DFT results

[r²SCAN] orthorhombic Mg2CdWO6 (magnesium cadmium tungsten oxide) (space group No. 44): heat of formation = -2.17 eV/atom
[r2SCAN+D3(BJ)] monoclinic ZrCl4 (zirconium chloride) (space group No. 13), at 2 GPa: a-axis length = 6.085 Å, cell parameter along the b axis = 7.055 Å, c-axis lattice parameter = 6.084 Å, crystallographic density D_x = 3.142 g/cm^3, mean nearest-neighbor separation = 2.383 Å, distance from zirconium to the closest atom in its first coordination shell = 2.314 Å; vs measured: ZrCl4 (P2/c): a = 6.361, b = 7.407, c = 6.256 Å (X-ray diffraction, on the paper's own axes); ZrCl4 (monoclinic, P2/c) at ambient pressure: density 2.803 g/cm³ (288 K)
[PBEsol] cubic Cs2IrCl6 (cesium iridium chloride) (space group No. 225): a-axis length = 10.11 Å, crystallographic density D_x = 4.309 g/cm^3, mean nearest-neighbor separation = 2.600 Å; vs measured: a = 10.212 Å
[PBEsol] tetragonal MnCuTe2 (manganese copper telluride) (space group No. 123) (remark: doubtful): DOS near E_F (about ±0.2 eV) = 0.535 states/eV per atom, average Fermi velocity = 6.469 10⁵ m/s